Calculated properties

Compound, Space group, System, Method, Remark, Result, experiment
NbGe2, P3212, "neutral Ge vacancy, 27-atom cell", MS2, -, average DOS within approximately ±0.4 eV of the Fermi level 0.375 states/eV per atom, -
CrMoN4W2, P3m1, "neutral chromium-on-molybdenum antisite, periodic cell with 32 atoms", LAK, -, average DOS within approximately ±0.4 eV of the Fermi level 0.373 states/eV per atom; near-E_F spin polarization -4.80 %; cell spin magnetic moment 11.85 μ_B; largest on-site spin moment 2.610 μ_B, -
CoFeMnSi, F-43m, -, DFT-PBEsol, -, average DOS within approximately ±0.4 eV of the Fermi level 0.921 states/eV per atom; near-E_F spin polarization 25.09 %; largest on-site spin moment 2.377 μ_B, "ordered moment 2.22 μB (polycrystal, for Mn, 295 K, XMCD sum rules)"
CaPb3, Pm-3m, -, DFT-r2SCAN, doubtful, average DOS within approximately ±0.4 eV of the Fermi level 0.423 states/eV per atom, -
AlMo2N4W, P1, "sulfur-on-nitrogen substitution (next to 1 Mo and 2 W), site fraction 1/12", DFT-r2SCAN, -, average DOS within approximately ±0.4 eV of the Fermi level 0.334 states/eV per atom, -
epsilon-Fe2N-type CW2, -, "neutral hydrogen interstitial, periodic cell with 27 atoms", DFT-PBEsol, -, average DOS within approximately ±0.4 eV of the Fermi level 0.537 states/eV per atom, -
VMn, Pm-3m, -, SCAN, "doubtful: the average over energy may be far from the value at the Fermi level itself, and can even change the other way", average DOS within approximately ±0.4 eV of the Fermi level 0.349 states/eV per atom, -
CNTi2, P-3m1, -, DFT-PBE, -, average DOS within approximately ±0.4 eV of the Fermi level 0.409 states/eV per atom, -
CGe2Si5, R3m, -, DFT-PBE, -, average DOS within approximately ±0.4 eV of the Fermi level 0.095 states/eV per atom, -
Ba2FeNbO6, P4/mmm, -, DFT-r2SCAN, not the ground state, average DOS within approximately ±0.4 eV of the Fermi level 0.102 states/eV per atom; near-E_F spin polarization -36.54 %; largest on-site spin moment 3.983 μ_B, -
Sb2Ti, I4/mcm, -, DFT (LDA), "doubtful: the average over energy may be far from the value at the Fermi level itself, and can even change the other way", average DOS within approximately ±0.4 eV of the Fermi level 0.419 states/eV per atom, -
C15 HfZn2, Fd-3m, "niobium-on-hafnium substitution, site fraction 1/8", DFT-PBEsol, -, average DOS within approximately ±0.4 eV of the Fermi level 0.905 states/eV per atom, -
B2Nb3, P4/mbm, -, DFT-PBE, -, average DOS within approximately ±0.4 eV of the Fermi level 0.323 states/eV per atom, -
HfIr3, Pm-3m, "neutral iridium monovacancy, periodic cell with 32 atoms", DFT-PBEsol, -, average DOS within approximately ±0.4 eV of the Fermi level 0.783 states/eV per atom, -
TiSe2, -, "Hf substituting for Ti in a sheet, 1 in 12", GFN1-xTB (tight binding), -, average DOS within approximately ±0.4 eV of the Fermi level 0.951 states/eV per atom, -
Al4C5HfZr, Cm, -, DFT-PBE, -, average DOS within approximately ±0.4 eV of the Fermi level 0.157 states/eV per atom, -
Pt2Si, P31m, "neutral silicon monovacancy (site 2 of 2), periodic cell with 27 atoms", DFT-PBEsol, -, average DOS within approximately ±0.4 eV of the Fermi level 0.412 states/eV per atom, -
CaCd3, Pm-3m, "neutral calcium self-interstitial, periodic cell with 32 atoms", DFT-PBEsol, -, average DOS within approximately ±0.4 eV of the Fermi level 0.504 states/eV per atom, -
HfMg, R-3m, -, DFT-r2SCAN, -, average DOS within approximately ±0.4 eV of the Fermi level 0.700 states/eV per atom, -
Ti4AlSi3, Pm, "Ga substituting for Si (site 2 of 3), 16.7% Ga", MS2, -, average DOS within approximately ±0.4 eV of the Fermi level 0.549 states/eV per atom, -
ScN, Fm-3m, "neutral N vacancy, 32-atom cell", DFT (LDA), -, average DOS within approximately ±0.4 eV of the Fermi level 0.157 states/eV per atom, -
PdPtSi, F-43m, "neutral platinum monovacancy, periodic cell with 24 atoms", DFT-PBE, -, average DOS within approximately ±0.4 eV of the Fermi level 0.419 states/eV per atom, -
Pd2Si4TiZr, Pm, "neutral palladium self-interstitial, periodic cell with 32 atoms", DFT-r2SCAN, "doubtful: the cell, or its vacuum, may be too small for this result", average DOS within approximately ±0.4 eV of the Fermi level 0.438 states/eV per atom, -
rock-salt ScS, Fm-3m, "neutral S vacancy, 32-atom cell", DFT-PBE, -, average DOS within approximately ±0.4 eV of the Fermi level 0.561 states/eV per atom, -